First-principles data

Nb3VN5 (space group Cm); PBEsol+DMFT; calculated electronic band gap 0.0 eV
scheelite LuNbO4 (space group I41/a), (001) surface, 8.1 Å film; DFT (PBEsol); calculated electronic band gap 3.6 eV
cubic Rb2ReBr6 (space group Fm-3m, No. 225); HSE06 hybrid DFT (remark: not the ground state); calculated electronic band gap 2.5 eV
monoclinic Mg2Cd2HgSeTe4 (space group C2, No. 5); HSE06 hybrid DFT; calculated electronic band gap 1.8 eV
monoclinic Li2BaCd2SiGe (space group C2/m, No. 12); OFR2; calculated electronic band gap 0.0 eV
tetragonal Zr2MoAu (space group P4/mmm, No. 123), (110) slab, t_film = 4.8 Å; HSE06 hybrid DFT; calculated electronic band gap 0.0 eV
monoclinic CsHgBrCl2 (space group P21/m, No. 11); HSE12; calculated electronic band gap 4.2 eV
orthorhombic Mg4Sn3 (space group Immm, No. 71), (001) slab, t_film = 11.3 Å; HSE06 hybrid DFT; calculated electronic band gap 0.0 eV
trigonal Mn2SnF6 (space group P-31m, No. 162), (11-20) slab, t_film = 8.3 Å; PBEsol+DMFT; calculated electronic band gap 5.3 eV
monoclinic ordered Hf0.6Ti0.4S2 (space group C2/m, No. 12), 2D form, 1L nanosheet; HISS; calculated electronic band gap 1.8 eV
IrPd5 (space group P-6m2); r²SCAN+SOC; calculated electronic band gap 0.0 eV
orthorhombic Mg2YNi (space group Cmcm, No. 63), (001) slab, t_film = 12.3 Å; HSE06 hybrid DFT; calculated electronic band gap 0.0 eV
TbTaO4 (space group C2/c); HSE06 hybrid DFT; calculated electronic band gap 4.6 eV [experimental value: band gap = 4.0 eV (optical transmittance)]
trigonal Hf2Zr3N4 (space group P-3m1, No. 164), (10-10) slab, t_film = 8.3 Å; HSE06 hybrid DFT; calculated electronic band gap 0.0 eV
orthorhombic ordered InP0.2As0.8 (space group Imm2, No. 44), (100) slab, t_film = 8.5 Å; HSE03; calculated electronic band gap 1.4 eV
Nb2C, (010)-cut slab, thickness of about 8 Å, with substitution of the outermost Nb by Zr; N12; calculated electronic band gap 0.0 eV
orthorhombic CrGaSe3 (space group Cmc21, No. 36); PBE0-1/3; calculated electronic band gap 2.2 eV
monoclinic PtSSe (space group C2/m, No. 12), 2D form, 4 layers thick; HSE12; calculated electronic band gap 1.3 eV
rhombohedral HfZr2Co9 (space group R-3m, No. 166); DFT (PBEsol); calculated electronic band gap 0.0 eV
Pd2Au3Sn2 (space group C2/m); HSE12s; calculated electronic band gap 0.0 eV
monoclinic TaNb2Mo8 (space group C2/m, No. 12); HSE06 hybrid DFT; calculated electronic band gap 0.0 eV
orthorhombic Zn2GaNO2 (space group Cmc21, No. 36), (100) slab, t_film = 9.6 Å; HSE06 hybrid DFT; calculated electronic band gap 2.9 eV
hexagonal NbB2 (space group P63/mmc, No. 194); r2SCAN meta-GGA; calculated electronic band gap 0.0 eV [experimental value: NbB2 (AlB2 type, P6/mmm): band gap = 0 eV (a metal, no gap)]
trigonal SrAg2S2 (space group P-3m1, No. 164), (0001) slab, t_film = 6.9 Å; HISS+SOC; calculated electronic band gap 2.5 eV